Calculated properties

| formula | space group | case | functional | remark | result | experiment |
|---|---|---|---|---|---|---|
| Hf2PdAs4 | P-4m2 | - | r²SCAN | - | lattice constant a 3.755 Å; lattice constant c 9.223 Å; density 9.742 g/cm³; mean distance to the nearest neighbour 2.614 Å; shortest distance from Pd to its first shell of neighbours 2.467 Å; longest distance from Pd to its first shell of neighbours 2.467 Å | - |
| Cd$_5$BeS$_3$Te$_3$ | #8 | -2.4% biaxial strain in the (001) plane | DFT-LDA | - | calculated band gap 0.50 eV | - |
| ZrSeTe | #12 | -1.6% uniaxial strain along [010] | r²SCAN+D3(BJ) | - | volume 28.2 Å³ per atom | - |
| InAl$_3$B$_2$N$_6$ | #156 | at 10 GPa | GW (G₀W₀@PBE) | - | calculated smallest direct gap 2.166 eV | - |
| chalcopyrite cadmium germanium diarsenide | #122 | - | r²SCAN | - | volume 25.3 Å³ per atom | - |
| Mg2Pb5S5Se2 | Cm | -2% uniaxial strain along [010] | r²SCAN | - | electron effective mass 0.27 electron masses | - |
| plumbous oxide | #62 | - | r²SCAN+rVV10 | - | volume 18.7 Å³ per atom | PbO (P4/nmm): volume = 19.63 Å³/atom (78 K, diffraction) |
| MnSnNi6 | P4/mmm | - | SOGGA | - | magnetic moment 0.60 μB per atom | - |
| Ag$_{12}$Al$_5$Sn | #189 | - | MACE-MPA-0 (machine-learned potential) | - | volume 17.4 Å³ per atom | - |
| In$_6$GaP$_2$Sb$_5$ | #160 | at 1.5 GPa | PET-OMat-S (machine-learned potential) | - | volume 31.7 Å³ per atom | - |
| VAu$_2$ | #63 | - | BEEF-vdW | - | magnetic moment 0.00 μB per atom | - |
| bismuth orthoniobate | #15 | - | DFT-LDA | doubtful: it includes the strain energy of another functional's geometry | formation energy -2.50 eV per atom | - |